Simulation summary

Calculations on KPN₂ (Fd3̄m) with PET-MAD-S 1.6+D3(BJ) (machine-learned potential) yield a longitudinal speed of sound in a polycrystal of 10.24 km/s, a transverse speed of sound in a polycrystal of 5.969 km/s and an elastic Debye temperature of 846.6 K.
With MACE-MPA-0 (machine-learned potential), we obtain for NaBi₂ (Fd3̄m) a volume of 34.1 Å³/atom.
Calculations on C8H8OS2 (P-1) (+1.5% biaxial strain in the (001) plane) with r2SCAN+D3(BJ) yield a longest distance from C to its first shell of neighbours of 1.504 Å and a strain normal to the (001) plane of -0.552 %.
With DFT-r2SCAN, we obtain for SmBi₂O₄Cl (P4/mmm) (remark: doubtful: the cell isn't fully relaxed) a net moment of 0.62 μB/atom.
With PBEsol+DMFT, we obtain for Ti6GeSb (Pm-3) a largest lasting moment of a d shell in the paramagnet of 0.301 μB, a largest instantaneous moment of a d shell of 1.686 μB and a mass enhancement of the quasiparticles of 1.296.
With MS-PBEl, we obtain for AgCu₃In (P1̄) a density of states within about 0.2 eV of the Fermi level of 0.293 states/eV per atom.
Calculations on C₂H₆N₁₀S₂ (P1̄) (at 4.5 GPa) with r2SCAN+D3(BJ) yield a lattice constant a of 5.425 Å, a lattice constant b of 5.442 Å, a lattice constant c of 6.698 Å, a density of 2.155 g/cm³, a mean distance to the nearest neighbour of 1.248 Å and a shortest distance from N to its first shell of neighbours of 1.036 Å.
Calculations on Cd₂Hg₂SeTe₃ (Fmm2) with PET-OMAD-S (machine-learned potential) yield a shear modulus (Hill average) of 12.32 GPa, a Young's modulus (Hill average) of 33.74 GPa, a Poisson's ratio (Hill average) of 0.369, a longitudinal speed of sound in a polycrystal of 2.937 km/s, a transverse speed of sound in a polycrystal of 1.339 km/s and an elastic Debye temperature of 140.3 K.
With DFT-HSE06, we obtain for InGa₄PAs₄ (R3m) (at 6 GPa) a change in volume of -6.620 %.
When NiMoO4 (C2/m) is measured, the ordered moment is 1.45 μB (for Ni, 1.5 K, neutron powder diffraction). Calculations on wolframite-type NiMoO4 (P2/c) with DFT-PBEsol yield a largest spin moment on one atom of 1.454 μB and a median energy of the optical transitions of 2.714 eV.
With DFT-PBEsol, we obtain for CaMg₂Hf₉N₃ (P3̄m1) a volume of 17.8 Å³/atom.
With PET-OMat-S (machine-learned potential), we obtain for Gd3Al5O12 (Ia-3d) a bulk modulus of 166 GPa.
Calculations on TaMnIrNi (Pmmm) with DFT-HSE06 (remark: doubtful: it includes the strain energy of another functional's geometry) yield an energy of formation of -0.28 eV/atom.
Calculations on Pb₂Bi₂S₅ (P3̄m1) (P-3m1 order with 0% unlike pairs) with PET-OMAD-S (machine-learned potential) (remark: doubtful: it includes the strain energy of another functional's geometry) yield an energy relative to the P-3m1 order with 29% unlike pairs of 131.6 meV/atom.
With DFT-r2SCAN, we obtain for BaCaCuZn₄Ge₃ (P4̄m2) (-1.5% biaxial strain in the (001) plane) a strain normal to the (001) plane of 1.401 %.
Experimentally, Nb3Pt (Pm-3n) has a volume of 17.13 Å³/atom (diffraction). With sX-LDA, we obtain for A15 Nb3Pt (Pm-3n) a volume of 16.8 Å³/atom.